DFT results

## CaZn2P2 [P-3m1]
PBEsol results
lowest ω$_{opt}$(Γ) (< 0 if imaginary): 88.66 cm^-1
Tr(κ$_{L}$)/3 at 300 K: 6.936 W m-1 K-1
phonon thermal conductivity perpendicular to the c-axis at 300 K: 7.800 W m-1 K-1
phonon thermal conductivity along the c-axis at 300 K: 5.210 W m-1 K-1
κ$_{l}$,avg (300 K, no isotope scattering): 7.165 W m-1 K-1
experimental value: thermal conductivity = 3.3 W/(m K) (295 K, experimental lattice thermal conductivity)

## MgTiIrAl [F$\bar{4}$3m, no. 216]
PBEsol results
remark: doubtful
mean electronic dielectric constant ε$_{∞}$: 21.09
polarization-averaged long-wavelength refractive index: 4.592